First-principles data

Q: What does PBE give for the (11-20) facet of hexagonal indium monobismuthide (InBi) (P63/mmc) (8.7 Å thick film)?
A: The work function is 4.4 eV.

Task: estimate the PBEsol result for tetragonal ReMoO6 (P4mm).
Answer: density of states within about 0.4 eV of the Fermi level 0.163 states/eV per atom

Task: estimate the r2SCAN result for a carbon-for-tin substitution (C_{Sn}) (site 5 of 5) in monoclinic ordered Sn0.625Si0.375 (Cm) (10% C substitution).
Answer: lattice constant a 15.63 Å, lattice constant b 4.212 Å, lattice constant c 7.272 Å, mean distance from the doped site to its 4 nearest neighbours 2.307 Å and change in volume per atom -8.871 %

Q: What does PBEsol give for Cs2PtI6 (Fm-3m)?
A: The calculated widest gap near the Fermi level is 0.317 eV and the calculated gap between filled and empty levels is 0.317 eV.
As measured, Cs2PtI6 (Fm-3m) has an optical gap of 1.3 eV (powder, UV-vis-NIR with integrating sphere).

Task: estimate the LDA result for a neutral P-on-In antisite (next to 1 As, 2 P and 1 Sb) in In4P2AsSb (Pmm2) (32-atom cell, from the pure elements) (remark: doubtful: it includes the strain energy of another functional's geometry).
Answer: formation energy 2.1 eV

Q: What does HSE03 give for the (11-20) facet of wurtzite indium(III) antimonide (9.2 Å thick film)?
A: The ionization potential is 5.1 eV.
As measured, InSb (F-43m) has an ionisation energy of 4.8 eV (sum of gap and electron affinity).

Q: What does PBE give for the (11-20) facet of rhombohedral Si2CGe (R3m) (6.7 Å thick film)?
A: The work function is 4.5 eV.

Task: estimate the MACE-MPA-0 (machine-learned potential) result for orthorhombic YScSi3N4O3 (Cmm2) (remark: doubtful: the cell and its end members may not have kept one structure).
Answer: energy of mixing from Y2Si3N4O3 and Sc2Si3N4O3 in the P-421m structure 0.187 meV/atom

Q: What does PBEsol give for trigonal ordered Hg0.5Zn0.5S (P3m1)?
A: The lowest optical phonon at the zone centre (negative if imaginary) is 36.81 cm⁻¹.

Task: estimate the PBEsol result for a nitrogen-for-oxygen substitution (N_{O}) in cubic Ba2ZrSnO6 (Fm-3m) (substituted fraction x = 1/24).
Answer: net spin moment of the cell 1 μB and largest spin moment on one atom 0.473 μB

Q: What does PBEsol give for orthorhombic ordered W0.5Mo0.5Si2 (Cmme)?
A: The formation energy is -0.5 eV per atom.

Q: What does r2SCAN+rVV10 give for a tin-for-gallium substitution (Sn_{Ga}) in a sheet of GaAlO3 (substituted fraction x = 1/7) (remark: doubtful: it includes the strain energy of another functional's geometry)?
A: The substitution energy is 3.4 eV.